gamma-silicon nitride, +2% (111) biaxial strain by sX-LDA -> V/N 8 A^3/atom [measured: unstrained Si3N4 (P63/m): volume = 10.39 Å³/atom (200 K, diffraction)]
TaVCu6Zn4 (I4/mmm) by r²SCAN+SOC -> V/N 13 A^3/atom
Ga4NAs3 (Amm2) by HISS -> V/N 19 A^3/atom
Ag2SiSe3 (P21/c), -3.6% uniaxial strain along [010] by PET-OMat-S (machine-learned potential) -> V/N 25 A^3/atom
Pt2CuAl (Pmmm) by PBEsol -> V/N 14 A^3/atom
BaLaZr2O5 (P4/mmm) by PBEsol -> V/N 15 A^3/atom
Sr3Ca3Ga4As8 (C2) by PBEsol -> V/N 25 A^3/atom
RbMgAgTe2 (I-4m2), ε_[001] = -1%, uniaxial by SCAN -> V/N 32 A^3/atom
copper indium sulfide (Pmn2_1) by r2SCAN -> V/N 21 A^3/atom [measured: CuInS2 (I-42d): volume = 21.04 Å³/atom (diffraction)]
YBaCuFeO5 (P4mm), -1% uniaxial strain along [001] by PET-OMat-S (machine-learned potential) (remark: not the ground state) -> V/N 13 A^3/atom
EuAgSeF (P4/nmm), ε_[110] = +3%, uniaxial by HSE06 -> V/N 20 A^3/atom [measured: unstrained EuAgSeF (P4/nmm): volume = 19.89 Å³/atom (293 K, diffraction)]
B2AsP (P-4m2) by r²SCAN+D3(BJ) -> V/N 12 A^3/atom
HgGa4Sb4Te (R3m), ε_[11-20] = -2%, uniaxial by PET-OMat-S (machine-learned potential) -> V/N 31 A^3/atom
chalcopyrite cadmium germanium phosphide (I-42d), +0.5% (001) biaxial strain by LDA -> V/N 22 A^3/atom [measured: unstrained CdGeP2 (I-42d): volume = 22.15 Å³/atom (diffraction)]
YPd5Sn (P4/mmm) by PBEsol -> V/N 18 A^3/atom
ScAuS2 (P3m1) by r2SCAN -> V/N 21 A^3/atom
In4P2AsSb (I-4) by r2SCAN -> V/N 29 A^3/atom
magnesium orthosilicate (Cmc2_1), +2.4% (001) biaxial strain by PBEsol -> V/N 9 A^3/atom [measured: unstrained Mg2SiO4 (Pnma): volume = 10.31 Å³/atom (77 K, diffraction)]
K2SICl3Br2 (Fmm2) by PBEsol -> V/N 29 A^3/atom
InGa5Se5S (Cm), pressure: 1 GPa by r²SCAN+D3(BJ) -> V/N 24 A^3/atom
silver zinc phosphate (I-4), -1.6% (001) biaxial strain by revM06 -> V/N 14 A^3/atom [measured: unstrained AgZnPO4 (P21/c): volume = 14.08 Å³/atom (296 K, diffraction)]
CsRb3Br8 (Cm) by HSE06 -> V/N 44 A^3/atom
InMoO4F (C2/m), pressure: 3 GPa by LDA -> V/N 14 A^3/atom
gamma′-tetracobalt nitride, ε_[111] = -1%, uniaxial by PBEsol -> V/N 10 A^3/atom
MAX-phase Mo2GaC by SevenNet-0 (machine-learned potential) -> V/N 14 A^3/atom
Hg2SSe (P-4m2) by rSCAN -> V/N 28 A^3/atom
Fe2MnCo5Al4 (I4/mmm) by r²SCAN+rVV10 -> V/N 12 A^3/atom
Ti2ZnN (Cmcm) by HISS -> V/N 12 A^3/atom
Li2TiN2 (P-3m1), ε_[1-100] = +1.2%, uniaxial by r2SCAN -> V/N 9 A^3/atom
Al3P2Sb (I-4m2), -1% (001) biaxial strain by PBEsol -> V/N 23 A^3/atom
HgAt2 (P4_2/nmc) by optB86b-vdW -> V/N 43 A^3/atom
MoW3 (Immm), -1% (010) biaxial strain by r2SCAN -> V/N 16 A^3/atom